Relaxed structures from a DFT study of interstitial Si in La2O3 (Ia-3)

They can include metastable forms and reference structures, such as a clean host or a free molecule. Learned potentials proposed many of the starting structures, and made any amorphous part.

A periodic cell (La32O48Si, charge +2), relaxed in r2SCAN with forces of up to 0.24 eV/Å left:
81
Lattice="0 0 -11.3787 0 11.3787 0 11.3787 0 0" pbc="T T T"
La 5.627 5.73 -11.377
La 2.838 8.843 -11.376
O 4.119 1.464 -10.244
O 7.179 4.273 -10.235
O 1.541 7.167 -10.206
O 9.776 9.919 -10.204
O 9.926 1.939 -10.067
O 1.15 4.112 -9.948
O 6.844 7.271 -9.907
O 4.549 9.742 -9.918
O 7.081 1.179 -9.822
O 4.186 4.53 -9.805
O 9.858 6.741 -9.849
O 1.453 10.239 -9.342
La 5.675 2.888 -8.887
La 11.329 8.259 -8.882
La 8.818 0.135 -8.631
La 2.516 5.638 -8.524
La 8.16 5.651 -8.54
La 3.52 11.341 -8.506
Si 0.46 11.262 -8.411
La 11.255 2.902 -8.325
La 5.745 8.49 -8.179
O 10.961 10.183 -7.401
O 1.454 0.741 -7.333
O 9.9 4.553 -7.284
O 4.198 6.86 -7.275
O 7.314 10.191 -7.259
O 6.817 4.108 -7.158
O 4.579 1.581 -7.125
O 1.103 7.182 -7.149
O 9.791 1.49 -6.852
O 1.57 4.103 -6.903
O 7.278 7.145 -6.813
O 4.247 9.884 -6.792
La 2.889 2.512 -5.678
La 8.504 3.188 -5.693
La 0.02 5.612 -5.653
La 5.648 5.687 -5.693
La 2.798 8.241 -5.709
La 8.496 8.822 -5.646
La 5.759 11.377 -5.645
La 11.282 0.128 -5.377
O 4.049 4.202 -4.56
O 9.818 7.155 -4.56
O 7.302 1.449 -4.513
O 1.542 9.966 -4.441
O 4.472 7.287 -4.251
O 1.212 1.662 -4.205
O 10.184 4.084 -4.234
O 6.882 9.711 -4.246
O 4.239 1.138 -4.108
O 7.111 4.536 -4.116
O 1.46 6.867 -4.114
O 9.876 10.153 -4.105
La 5.665 2.851 -3.183
La 0.013 8.507 -3.131
La 3.152 5.694 -2.858
La 8.819 5.722 -2.885
La 2.525 0.006 -2.778
La 8.17 11.364 -2.819
La 11.357 2.891 -2.51
La 5.646 8.516 -2.527
O 9.889 1.164 -1.649
O 1.452 4.532 -1.614
O 7.103 6.859 -1.593
O 4.189 10.188 -1.564
O 6.757 1.52 -1.528
O 4.519 4.124 -1.477
O 10.187 7.28 -1.473
O 1.122 9.831 -1.341
O 9.762 4.279 -1.241
O 4.023 7.191 -1.159
O 7.25 9.898 -1.179
O 1.521 1.468 -1.128
La 8.379 2.655 -0.13
La 11.356 5.654 -0.067
La 11.239 0.107 -0.024
La 2.836 3.167 -0.015
La 8.504 8.204 -0.012
La 5.693 11.364 -0.034

A periodic cell (La32O48Si, charge +4), relaxed in r2SCAN with forces of up to 0.14 eV/Å left:
81
Lattice="0 0 -11.3787 0 11.3787 0 11.3787 0 0" pbc="T T T"
La 2.794 3.124 -11.368
O 7.237 4.23 -10.264
O 4.196 1.466 -10.243
O 1.55 7.23 -10.192
O 9.723 9.852 -10.199
O 1.065 4.135 -9.927
O 6.795 7.248 -9.903
O 4.569 9.798 -9.92
O 7.274 1.223 -9.842
O 4.163 4.511 -9.793
O 9.865 6.752 -9.833
O 10.923 0.999 -9.478
O 1.355 10.447 -9.53
La 5.698 2.908 -8.893
La 11.305 8.29 -8.904
Si 0.445 0 -8.536
La 3.503 -0.001 -8.532
La 2.517 5.689 -8.534
La 8.135 5.691 -8.536
La 8.724 11.377 -8.535
La 11.304 3.09 -8.165
La 5.696 8.474 -8.179
O 10.924 10.38 -7.592
O 1.355 0.934 -7.542
O 4.162 6.87 -7.277
O 6.797 4.13 -7.166
O 9.863 4.629 -7.235
O 7.275 10.154 -7.226
O 4.571 1.582 -7.15
O 1.066 7.246 -7.143
O 9.722 1.526 -6.873
O 1.549 4.149 -6.878
O 7.234 7.149 -6.806
O 4.194 9.91 -6.822
La 2.906 2.538 -5.676
La 8.464 3.205 -5.674
La 5.62 5.693 -5.681
La 2.791 8.253 -5.695
La 5.713 0.003 -5.637
La 11.365 5.679 -5.611
La 8.412 8.772 -5.572
La 11.262 0.158 -5.431
O 7.258 1.455 -4.5
O 4.036 4.203 -4.543
O 9.772 7.15 -4.524
O 1.502 9.998 -4.515
O 1.198 1.657 -4.256
O 10.177 4.092 -4.21
O 4.459 7.288 -4.242
O 6.845 9.743 -4.22
O 4.233 1.164 -4.121
O 7.083 4.547 -4.099
O 1.439 6.877 -4.097
O 9.861 10.203 -4.141
La 5.651 2.884 -3.158
La 11.367 8.5 -3.182
La 2.562 0.004 -2.846
La 8.163 0.003 -2.846
La 3.132 5.689 -2.847
La 8.799 5.688 -2.842
La 11.366 2.878 -2.514
La 5.648 8.498 -2.53
O 1.439 4.5 -1.592
O 7.083 6.834 -1.595
O 4.231 10.218 -1.571
O 9.861 1.176 -1.549
O 6.845 1.635 -1.469
O 10.175 7.291 -1.482
O 4.456 4.092 -1.449
O 1.198 9.723 -1.437
O 1.502 1.385 -1.174
O 9.776 4.224 -1.164
O 7.262 9.924 -1.194
O 4.036 7.173 -1.149
La 11.264 11.223 -0.26
La 8.41 2.606 -0.118
La 11.363 5.702 -0.081
La 5.714 11.374 -0.055
La 5.625 5.684 -0.011
La 8.462 8.171 -0.015
La 2.908 8.84 -0.019

A periodic cell (La32O48Si), relaxed in r2SCAN with forces of up to 0.26 eV/Å left:
81
Lattice="0 0 -11.3787 0 11.3787 0 11.3787 0 0" pbc="T T T"
La 2.831 3.159 -11.37
La 5.63 5.728 -11.373
La 2.83 8.905 -11.376
O 4.213 1.503 -10.284
O 9.762 9.892 -10.255
O 7.232 4.268 -10.24
O 1.543 7.251 -10.175
O 10.063 1.793 -10.036
O 1.132 4.137 -9.935
O 6.852 7.254 -9.905
O 4.617 9.73 -9.944
O 7.145 1.16 -9.803
O 4.194 4.542 -9.799
O 9.899 6.807 -9.778
O 1.646 10.666 -9.824
La 5.727 2.884 -8.894
La 11.263 8.464 -8.75
La 2.476 5.686 -8.532
La 8.189 5.672 -8.527
La 3.642 11.358 -8.506
La 8.893 11.363 -8.523
Si 0.835 11.182 -8.354
La 11.287 2.869 -8.289
La 5.731 8.481 -8.17
O 1.644 1.235 -7.737
O 9.895 4.534 -7.267
O 4.176 6.843 -7.281
O 7.128 10.22 -7.26
O 6.836 4.114 -7.158
O 4.634 1.635 -7.106
O 1.087 7.183 -7.146
O 9.98 9.552 -7.061
O 1.559 4.177 -6.86
O 9.754 1.456 -6.813
O 7.224 7.094 -6.832
O 4.245 9.872 -6.752
La 2.768 8.259 -5.754
La 2.846 2.506 -5.716
La 8.507 3.17 -5.69
La 11.371 5.64 -5.658
La 5.619 5.663 -5.691
La 5.755 0.002 -5.625
La 8.436 8.761 -5.609
La 11.279 11.244 -5.631
O 7.29 1.474 -4.484
O 4.025 4.195 -4.548
O 9.786 7.104 -4.482
O 1.539 9.898 -4.454
O 1.129 1.549 -4.328
O 10.172 4.086 -4.22
O 4.49 7.283 -4.245
O 6.817 9.817 -4.163
O 4.193 1.168 -4.099
O 7.092 4.529 -4.101
O 1.447 6.851 -4.105
O 9.907 10.167 -4.074
La 5.647 2.848 -3.173
La 11.371 8.492 -3.123
La 3.146 5.707 -2.859
La 2.481 0.008 -2.835
La 8.814 5.681 -2.842
La 8.211 11.377 -2.83
La -0.001 2.866 -2.549
La 5.641 8.533 -2.522
O 9.907 1.201 -1.635
O 1.458 4.545 -1.595
O 7.096 6.851 -1.587
O 4.194 10.223 -1.583
O 6.81 1.563 -1.507
O 4.503 4.121 -1.461
O 10.182 7.261 -1.447
O 1.115 9.811 -1.399
O 1.545 1.492 -1.191
O 9.805 4.255 -1.19
O 4.024 7.192 -1.15
O 7.28 9.903 -1.178
La 8.462 2.589 -0.066
La 5.743 0.001 -0.04
La 11.282 0.087 0
La 0.002 5.708 -0.018
La 8.51 8.195 0

A periodic cell (La32O48Si, charge +1, atomic moments summing to 0.5 μB), relaxed in r2SCAN with forces of up to 0.12 eV/Å left:
81
Lattice="0 0 -11.3787 0 11.3787 0 11.3787 0 0" pbc="T T T"
La 2.825 3.159 -11.371
La 5.647 5.713 -11.377
O 4.23 1.509 -10.291
O 7.258 4.259 -10.236
O 1.541 7.265 -10.164
O 9.804 9.884 -10.223
O 10.15 1.701 -10.01
O 4.604 9.756 -9.95
O 1.131 4.158 -9.934
O 6.843 7.263 -9.909
O 7.161 1.159 -9.796
O 4.198 4.546 -9.802
O 9.894 6.801 -9.786
O 1.594 10.666 -9.755
La 5.738 2.907 -8.899
La 11.231 8.412 -8.742
La 3.67 0.021 -8.545
La 2.487 5.695 -8.532
La 8.173 5.693 -8.525
La 8.871 11.347 -8.518
Si 0.779 11.222 -8.384
La 11.273 2.953 -8.282
La 5.714 8.482 -8.173
O 1.594 1.176 -7.74
O 9.886 4.56 -7.263
O 4.178 6.845 -7.269
O 7.103 10.226 -7.265
O 6.848 4.111 -7.155
O 4.616 1.641 -7.121
O 1.11 7.209 -7.13
O 9.975 9.547 -7.044
O 1.543 4.17 -6.871
O 9.797 1.455 -6.835
O 7.208 7.103 -6.83
O 4.191 9.893 -6.788
La 2.85 2.518 -5.709
La 8.51 3.17 -5.681
La 5.625 5.654 -5.694
La 2.8 8.238 -5.713
La 11.368 5.661 -5.648
La 8.428 8.755 -5.606
La 11.232 11.262 -5.58
La 5.731 11.376 -5.624
O 7.279 1.472 -4.506
O 4.023 4.191 -4.543
O 9.781 7.103 -4.474
O 1.524 9.903 -4.489
O 1.127 1.551 -4.33
O 10.179 4.088 -4.224
O 4.501 7.273 -4.236
O 6.802 9.819 -4.169
O 4.191 1.178 -4.101
O 7.098 4.524 -4.104
O 1.452 6.844 -4.096
O 9.891 10.168 -4.046
La 5.656 2.85 -3.164
La 11.369 8.48 -3.134
La 2.494 11.377 -2.856
La 8.187 0.007 -2.844
La 3.152 5.699 -2.847
La 8.818 5.667 -2.829
La 0.001 2.871 -2.554
La 5.649 8.532 -2.518
O 9.905 1.196 -1.647
O 1.461 4.534 -1.594
O 7.105 6.854 -1.585
O 4.204 10.223 -1.588
O 6.841 1.589 -1.491
O 4.498 4.114 -1.458
O 10.18 7.268 -1.449
O 1.132 9.794 -1.408
O 1.547 1.47 -1.202
O 9.817 4.243 -1.175
O 7.295 9.91 -1.176
O 4.033 7.187 -1.139
La 5.754 0.009 -0.064
La 11.263 0.047 -0.103
La 8.506 2.57 -0.037
La 0.009 5.718 -0.034
La 8.507 8.195 -0.001
La 2.85 8.888 -0.007

A periodic cell (La32O48Si, charge +3, atomic moments summing to 0.3 μB), relaxed in r2SCAN with forces of up to 0.20 eV/Å left:
81
Lattice="0 0 -11.3787 0 11.3787 0 11.3787 0 0" pbc="T T T"
La 2.801 3.122 -11.363
La 5.633 5.687 -11.374
La 2.886 8.839 -11.374
O 4.228 1.474 -10.253
O 7.26 4.233 -10.266
O 1.55 7.214 -10.193
O 9.741 9.851 -10.225
O 1.077 4.126 -9.928
O 9.866 6.714 -9.898
O 6.791 7.259 -9.891
O 4.572 9.798 -9.92
O 7.303 1.203 -9.829
O 4.181 4.506 -9.79
O 1.399 10.504 -9.582
O 10.927 1.03 -9.511
La 5.731 2.918 -8.887
La 11.252 8.287 -8.854
Si 0.49 0.051 -8.586
La 3.529 0.018 -8.536
La 2.513 5.7 -8.54
La 8.165 5.749 -8.498
La 8.737 11.32 -8.512
La 11.301 3.099 -8.166
La 5.68 8.477 -8.164
O 1.389 0.995 -7.59
O 10.998 10.433 -7.633
O 4.164 6.859 -7.278
O 6.805 4.133 -7.16
O 9.847 4.603 -7.237
O 1.15 7.241 -7.155
O 7.212 10.184 -7.214
O 4.566 1.614 -7.146
O 9.72 1.506 -6.863
O 1.532 4.166 -6.874
O 7.134 7.134 -6.755
O 4.173 9.921 -6.819
La 2.882 2.544 -5.679
La 8.465 3.199 -5.677
La 5.591 5.665 -5.683
La 11.316 5.741 -5.658
La 2.8 8.245 -5.702
La 5.716 0.004 -5.629
La 8.379 8.69 -5.574
La 11.259 0.122 -5.454
O 7.255 1.466 -4.49
O 4.014 4.191 -4.519
O 9.74 7.141 -4.466
O 1.503 9.98 -4.52
O 1.182 1.634 -4.272
O 10.174 4.1 -4.221
O 4.456 7.274 -4.227
O 6.794 9.791 -4.193
O 4.213 1.175 -4.111
O 7.074 4.536 -4.091
O 1.423 6.876 -4.104
O 9.858 10.193 -4.144
La 11.353 8.496 -3.174
La 5.646 2.874 -3.148
La 2.557 11.368 -2.853
La 8.157 11.368 -2.862
La 3.121 5.692 -2.838
La 8.796 5.672 -2.831
La 11.367 2.879 -2.533
La 5.647 8.498 -2.525
O 9.868 1.175 -1.57
O 1.45 4.484 -1.597
O 7.082 6.828 -1.584
O 4.229 10.216 -1.562
O 6.855 1.638 -1.454
O 10.177 7.284 -1.483
O 4.46 4.095 -1.441
O 1.198 9.716 -1.443
O 1.514 1.384 -1.188
O 9.79 4.212 -1.166
O 7.269 9.916 -1.192
O 4.03 7.174 -1.134
La 11.259 11.218 -0.274
La 8.441 2.594 -0.098
La 0.001 5.713 -0.078
La 5.73 11.362 -0.053
La 8.474 8.161 -0.013

A periodic cell (La32O48Si, charge +2), relaxed in r2SCAN with forces of up to 0.11 eV/Å left:
81
Lattice="0 0 -11.3787 0 11.3787 0 11.3787 0 0" pbc="T T T"
La 5.677 5.666 -11.376
La 8.437 8.093 -11.354
La 5.777 0.006 -11.343
La 2.874 3.23 -11.237
Si 1.007 1.011 -10.377
O 10.694 1.252 -10.176
O 4.294 1.506 -10.235
O 7.321 4.227 -10.235
O 1.589 7.339 -10.174
O 9.669 9.803 -10.184
O 1.21 10.701 -10.137
O 1.151 4.299 -9.878
O 6.795 7.238 -9.893
O 4.478 9.855 -9.897
O 7.336 1.208 -9.8
O 4.226 4.534 -9.764
O 9.954 6.876 -9.739
La 5.769 2.87 -8.856
La 11.347 8.556 -8.849
La 3.229 0.147 -8.511
La 8.227 5.696 -8.504
La 2.528 5.77 -8.51
La 8.916 11.347 -8.497
La 0.146 2.875 -8.155
La 5.686 8.563 -8.204
O 9.946 4.519 -7.277
O 4.242 6.893 -7.254
O 7.188 10.252 -7.293
O 4.53 1.622 -7.16
O 1.147 7.32 -7.156
O 1.504 1.15 -7.091
O 6.891 4.129 -7.144
O 10.26 9.817 -7.104
O 9.855 1.487 -6.906
O 1.621 4.221 -6.854
O 4.101 9.946 -6.865
O 7.279 7.179 -6.846
La 5.663 0.01 -5.711
La 8.557 3.177 -5.7
La 0.013 5.672 -5.719
La 5.698 5.699 -5.683
La 2.879 8.224 -5.687
La 8.528 8.856 -5.692
La 0.007 0.042 -5.607
La 2.87 2.527 -5.614
O 7.238 1.488 -4.59
O 9.788 7.121 -4.56
O 4.128 4.238 -4.493
O 1.643 9.951 -4.511
O 6.823 9.787 -4.263
O 10.249 4.089 -4.198
O 4.538 7.281 -4.206
O 4.227 1.147 -4.063
O 7.178 4.538 -4.104
O 1.488 6.797 -4.145
O 1.209 1.585 -4.047
O 9.927 10.219 -4.002
La 0.028 8.44 -3.289
La 5.697 2.878 -3.16
La 8.094 0.029 -2.947
La 8.858 5.69 -2.855
La 3.181 5.686 -2.827
La 2.534 11.346 -2.829
La 11.348 2.886 -2.466
La 5.692 8.527 -2.527
O 9.803 1.197 -1.716
O 7.123 6.824 -1.597
O 1.198 9.672 -1.579
O 4.28 10.259 -1.571
O 1.487 4.482 -1.528
O 10.218 7.384 -1.456
O 6.873 1.639 -1.434
O 4.518 4.106 -1.44
O 7.385 9.927 -1.166
O 9.816 4.279 -1.123
O 4.087 7.188 -1.133
O 1.25 1.218 -0.688
La 10.76 10.76 -0.621
La 8.556 2.535 -0.04
La 0.041 5.779 0.001
La 2.887 8.919 -0.038

A periodic cell (La32O48Si), relaxed in r2SCAN with forces of up to 0.18 eV/Å left:
81
Lattice="0 0 -11.3787 0 11.3787 0 11.3787 0 0" pbc="T T T"
La 0.045 0.001 -11.364
La 8.559 2.496 -11.368
La 2.823 3.08 -11.368
La 11.356 5.605 -11.366
Si 5.737 8.47 -10.504
O 9.958 9.867 -10.294
O 4.139 1.346 -10.224
O 7.27 4.291 -10.224
O 1.537 7.084 -10.23
O 10.2 1.526 -9.919
O 1.157 4.032 -9.909
O 7.161 1.185 -9.806
O 4.215 4.42 -9.827
O 9.807 6.838 -9.816
O 7.079 9.287 -9.777
O 4.517 9.547 -9.83
O 1.528 10.152 -9.813
La 5.69 2.794 -8.86
La 0.015 8.484 -8.879
La 8.747 11.184 -8.622
La 8.238 5.607 -8.48
La 2.561 5.655 -8.546
La 3.192 11.314 -8.534
La 11.361 2.758 -8.225
La 5.712 8.563 -7.757
O 1.478 1.094 -7.34
O 9.889 4.482 -7.328
O 4.52 1.546 -7.158
O 1.16 7.211 -7.169
O 10.201 9.714 -7.188
O 6.871 4.054 -7.15
O 4.2 6.749 -7.149
O 7.2 10.315 -7.031
O 9.781 1.386 -6.869
O 1.576 4.184 -6.866
O 7.314 7.089 -6.823
O 4.058 9.915 -6.747
La 0.006 11.319 -5.755
La 2.834 2.478 -5.717
La 8.534 3.087 -5.709
La 11.367 5.64 -5.723
La 5.674 0.009 -5.582
La 5.684 5.598 -5.628
La 2.812 8.123 -5.643
La 8.566 8.851 -5.621
O 7.24 1.475 -4.519
O 4.109 4.15 -4.542
O 9.803 7.101 -4.527
O 1.575 9.856 -4.535
O 1.143 1.538 -4.283
O 10.22 4.044 -4.269
O 4.533 7.214 -4.209
O 6.841 9.749 -4.201
O 4.194 1.173 -4.068
O 7.155 4.467 -4.074
O 1.428 6.778 -4.132
O 9.958 10.183 -4.138
La 0.006 8.487 -3.19
La 5.686 2.797 -3.148
La 8.287 0.026 -2.902
La 3.108 5.596 -2.883
La 8.877 5.632 -2.851
La 2.507 11.336 -2.864
La 0.008 2.796 -2.546
La 5.706 8.49 -2.441
O 9.95 1.161 -1.571
O 1.43 4.458 -1.57
O 7.196 6.755 -1.556
O 4.213 10.212 -1.615
O 4.477 4.021 -1.467
O 10.291 7.208 -1.486
O 1.144 9.747 -1.475
O 6.872 1.561 -1.436
O 3.937 7.004 -1.261
O 7.505 9.97 -1.347
O 1.603 1.423 -1.198
O 9.794 4.176 -1.181
La 5.606 5.556 -0.11
La 8.639 8.302 -0.105
La 2.77 8.746 -0.087
La 5.821 11.289 -0.024

A periodic cell (La64O96Si, charge +2), relaxed in r2SCAN:
161
Lattice="-11.3787 -11.3787 0 -11.3787 0 -11.3787 0 -11.3787 -11.3787" pbc="T T T"
O -12.951 -12.837 -21.57
O -15.892 -15.498 -21.286
O -18.511 -18.233 -21.179
La -13.91 -11.227 -20.007
La -14.556 -17.103 -19.907
Si -10.881 -11.475 -19.795
La -11.468 -8.462 -19.689
La -17.034 -14.224 -19.587
O -11.76 -12.542 -18.8
O -18.506 -15.905 -18.662
O -9.894 -10.615 -18.718
O -15.436 -12.554 -18.645
O -18.152 -21.163 -18.511
O -15.897 -18.649 -18.535
O -21.167 -18.632 -18.269
O -15.46 -15.602 -18.199
O -12.941 -9.885 -18.216
La -14.212 -19.594 -17.068
La -17.064 -17.073 -17.073
La -19.892 -14.549 -17.064
La -17.046 -11.368 -17.077
La -8.46 -8.854 -17.061
La -11.339 -5.718 -17.053
La -14.285 -13.924 -17.012
La -11.448 -11.243 -16.765
O -15.439 -21.301 -15.882
O -18.672 -18.552 -15.935
O -12.953 -15.592 -15.941
O -9.821 -12.794 -15.858
O -15.458 -9.933 -15.906
O -12.549 -18.652 -15.607
O -18.218 -15.5 -15.601
O -15.891 -13.027 -15.626
O -10.137 -9.72 -15.597
O -12.522 -7.296 -15.601
O -15.61 -18.229 -15.492
O -21.27 -15.914 -15.476
O -9.905 -15.892 -15.492
O -12.874 -12.586 -15.507
O -7.12 -10.219 -15.488
La -17.058 -19.914 -14.549
La -11.353 -14.247 -14.535
La -19.577 -17.071 -14.228
La -13.914 -17.04 -14.244
La -14.557 -11.379 -14.206
La -8.8 -11.389 -14.184
La -3.16 -11.403 -14.201
La -13.878 -5.695 -14.226
La -11.381 -19.881 -13.903
La -17.085 -14.23 -13.89
La -5.678 -14.24 -13.898
La -11.357 -8.521 -13.872
O -12.856 -21.566 -12.975
O -9.902 -18.225 -12.974
O -15.634 -15.9 -12.963
O -7.137 -12.566 -12.959
O -12.811 -10.251 -13.006
O -9.898 -6.855 -12.967
O -12.541 -15.47 -12.851
O -18.544 -12.547 -12.934
O -4.603 -9.854 -12.885
O -10.192 -12.979 -12.834
O -15.876 -9.806 -12.85
O -6.834 -7.254 -12.84
O -12.522 -4.121 -12.834
O -21.617 -12.922 -12.716
O -12.974 -18.473 -12.601
O -15.478 -12.849 -12.562
O -18.712 -15.559 -12.523
O -7.254 -15.62 -12.542
O -4.094 -12.86 -12.519
O -9.774 -9.928 -12.541
O -12.94 -7.171 -12.543
La -2.981 -8.723 -11.488
La -11.492 -22.633 -11.402
La -8.519 -19.583 -11.382
La -11.375 -17.066 -11.395
La -14.212 -14.559 -11.37
La -19.888 -13.888 -11.375
La -8.52 -13.923 -11.364
La -17.014 -11.377 -11.414
La -11.35 -11.405 -11.372
La -5.693 -11.398 -11.373
La -14.189 -8.88 -11.379
La -8.52 -8.221 -11.374
La -17.055 -5.692 -11.389
La -11.368 -5.736 -11.415
La -5.719 -5.654 -11.355
La -14.224 -3.182 -11.388
O -9.784 -15.625 -10.213
O -12.948 -12.857 -10.217
O -18.577 -9.913 -10.245
O -7.293 -9.928 -10.207
O -15.457 -7.172 -10.229
O -4.182 -7.102 -10.215
O -9.808 -4.197 -10.207
O -1.441 -9.43 -10.029
O -10.206 -18.649 -9.936
O -15.891 -15.482 -9.905
O -18.174 -12.995 -9.919
O -6.837 -12.987 -9.899
O -12.516 -9.806 -9.927
O -10.209 -7.278 -9.92
O -12.834 -15.93 -9.806
O -9.904 -12.566 -9.784
O -15.583 -10.236 -9.801
O -4.28 -10.198 -9.804
O -7.173 -6.849 -9.791
O -12.866 -4.624 -9.831
O -9.891 -1.119 -9.343
La -11.369 -14.249 -8.855
La -17.013 -8.505 -8.891
La -5.717 -8.526 -8.852
La -11.397 -3.098 -8.891
La -8.845 -17.085 -8.539
La -19.206 -11.405 -8.498
La -13.868 -11.395 -8.529
La -8.2 -11.399 -8.528
La -8.846 -5.733 -8.513
La -3.172 -5.699 -8.539
La -11.363 -8.558 -8.204
La -5.62 -2.899 -8.161
O -15.563 -12.552 -7.257
O -9.901 -10.242 -7.256
O -12.823 -6.857 -7.276
O -1.459 -6.829 -7.272
O -7.167 -4.533 -7.264
O -10.264 -4.165 -7.153
O -10.188 -15.52 -7.142
O -12.504 -12.975 -7.138
O -6.829 -9.818 -7.139
O -4.533 -7.279 -7.148
O -7.212 -12.85 -6.842
O -12.944 -9.925 -6.844
O -9.77 -7.182 -6.844
O -4.082 -4.248 -6.83
O -7.149 -1.497 -6.786
La -14.168 -13.919 -5.677
La -11.366 -11.387 -5.672
La -8.519 -8.889 -5.677
La -2.848 -8.185 -5.683
La -11.362 -5.736 -5.666
La -5.699 -5.692 -5.68
La -8.556 -3.139 -5.703
La -5.598 -0.025 -5.623
O -9.765 -12.847 -4.479
O -7.263 -7.165 -4.524
O -1.532 -4.246 -4.517
O -10.205 -9.794 -4.203
O -6.872 -4.083 -4.244
O -4.477 -1.611 -4.208
O -12.808 -12.564 -4.077
O -7.126 -10.251 -4.092
O -4.223 -6.844 -4.1
La -5.679 -8.533 -3.174
La -11.352 -14.23 -3.14
La -8.196 -5.687 -2.851
La -8.87 -11.365 -2.812
O -4.209 -4.535 -1.587
O -6.836 -7.282 -1.468
O -9.835 -9.905 -1.118

A periodic cell (La64O96Si, charge +4), relaxed in r2SCAN:
161
Lattice="-11.3787 -11.3787 0 -11.3787 0 -11.3787 0 -11.3787 -11.3787" pbc="T T T"
O -12.99 -12.902 -21.569
O -15.903 -15.519 -21.287
O -18.541 -18.247 -21.189
O -11.786 -10.378 -20.854
La -14.544 -17.115 -19.914
La -13.991 -11.38 -19.916
Si -10.888 -11.379 -19.916
La -17.046 -14.254 -19.599
La -11.396 -8.292 -19.527
O -11.784 -12.381 -18.976
O -9.975 -10.448 -18.924
O -18.501 -15.912 -18.673
O -15.444 -12.604 -18.625
O -18.171 -21.159 -18.526
O -15.882 -18.663 -18.538
O -12.991 -9.857 -18.26
O -21.166 -18.608 -18.244
O -15.466 -15.624 -18.208
La -14.188 -19.593 -17.071
La -17.05 -17.086 -17.081
La -19.868 -14.542 -17.071
La -17.049 -11.359 -17.061
La -22.723 -17.034 -17.016
La -14.333 -13.993 -16.951
La -8.422 -8.836 -17.043
La -11.452 -11.232 -16.811
O -15.441 -21.294 -15.874
O -18.655 -18.551 -15.93
O -12.957 -15.605 -15.915
O -9.843 -12.764 -15.918
O -15.458 -9.922 -15.911
O -10.145 -9.723 -15.65
O -12.523 -18.66 -15.587
O -18.189 -15.503 -15.608
O -15.894 -13.014 -15.611
O -12.87 -12.571 -15.579
O -12.516 -7.28 -15.605
O -15.593 -18.221 -15.488
O -21.249 -15.911 -15.477
O -9.904 -15.875 -15.482
O -7.115 -10.197 -15.494
La -17.043 -19.889 -14.557
La -11.349 -14.23 -14.547
La -19.551 -17.067 -14.224
La -13.885 -17.065 -14.223
La -14.535 -11.355 -14.216
La -8.8 -11.379 -14.201
La -3.16 -11.4 -14.23
La -13.88 -5.689 -14.222
La -11.351 -19.901 -13.9
La -17.038 -14.244 -13.892
La -5.676 -14.235 -13.904
La -11.334 -8.507 -13.885
O -9.904 -18.259 -12.964
O -15.589 -15.91 -12.958
O -18.492 -12.559 -12.957
O -7.107 -12.519 -12.957
O -12.784 -10.235 -13.023
O -9.867 -6.845 -12.967
O -12.872 -21.562 -12.87
O -12.52 -15.472 -12.859
O -10.17 -12.967 -12.858
O -15.852 -9.794 -12.859
O -21.523 -13.034 -12.799
O -4.521 -9.743 -12.838
O -6.808 -7.25 -12.84
O -12.515 -4.098 -12.839
O -15.439 -12.839 -12.572
O -9.737 -9.915 -12.558
O -12.91 -7.155 -12.55
O -12.958 -18.527 -12.533
O -18.649 -15.583 -12.518
O -7.255 -15.607 -12.55
O -4.081 -12.834 -12.533
La -2.957 -8.763 -11.502
La -8.546 -19.616 -11.371
La -17.045 -17.046 -11.364
La -11.349 -17.023 -11.402
La -14.185 -14.538 -11.374
La -19.797 -13.922 -11.409
La -8.501 -13.896 -11.374
La -16.978 -11.365 -11.429
La -11.331 -11.384 -11.379
La -5.674 -11.396 -11.385
La -14.167 -8.866 -11.385
La -8.483 -8.213 -11.376
La -11.343 -5.724 -11.43
La -14.247 -3.211 -11.393
O -18.557 -9.911 -10.261
O -9.751 -15.606 -10.215
O -12.917 -12.84 -10.218
O -7.199 -9.912 -10.209
O -15.46 -7.168 -10.24
O -4.085 -7.132 -10.238
O -9.783 -4.151 -10.204
O -10.281 -18.643 -9.915
O -15.88 -15.47 -9.908
O -18.172 -12.975 -9.922
O -6.785 -12.953 -9.915
O -12.493 -9.79 -9.935
O -10.167 -7.253 -9.928
O -12.809 -15.906 -9.803
O -9.87 -12.543 -9.798
O -15.563 -10.225 -9.809
O -4.064 -10.153 -9.826
O -7.117 -6.844 -9.773
O -12.841 -4.622 -9.825
O -9.975 -0.93 -9.529
La -11.344 -14.218 -8.853
La -17 -8.501 -8.904
La -11.39 -3.088 -8.922
La -5.663 -8.503 -8.847
La -8.823 -17.043 -8.551
La -19.203 -11.378 -8.535
La -13.853 -11.377 -8.535
La -8.17 -11.377 -8.533
La -8.82 -5.717 -8.518
La -3.164 -5.641 -8.532
La -11.345 -8.536 -8.214
La -5.62 -2.877 -8.163
O -15.562 -12.532 -7.258
O -9.872 -10.214 -7.268
O -12.81 -6.849 -7.264
O -7.162 -4.51 -7.259
O -6.783 -9.803 -7.151
O -4.521 -7.239 -7.159
O -1.462 -6.756 -7.244
O -10.277 -4.115 -7.155
O -10.17 -15.505 -7.14
O -12.495 -12.965 -7.132
O -7.199 -12.843 -6.857
O -9.751 -7.151 -6.851
O -12.919 -9.913 -6.849
O -4.081 -4.211 -6.827
O -7.178 -1.466 -6.81
La -14.169 -13.891 -5.683
La -11.339 -11.37 -5.686
La -8.501 -8.863 -5.693
La -2.866 -8.169 -5.674
La -11.349 -5.732 -5.666
La -5.695 -5.673 -5.672
La -8.543 -3.139 -5.698
La -16.977 -11.389 -5.643
O -9.743 -12.842 -4.51
O -7.257 -7.148 -4.519
O -1.534 -4.224 -4.517
O -10.172 -9.788 -4.209
O -6.868 -4.073 -4.237
O -4.474 -1.582 -4.21
O -7.108 -10.237 -4.111
O -4.223 -6.836 -4.095
O -12.787 -12.52 -4.042
La -11.338 -14.25 -3.182
La -5.677 -8.518 -3.165
La -8.804 -11.378 -2.868
La -8.201 -5.687 -2.845
O -4.223 -4.542 -1.596
O -6.87 -7.304 -1.454
O -9.844 -9.992 -1.151
La -11.454 -11.525 -0.262
La -5.695 -5.707 -0.02
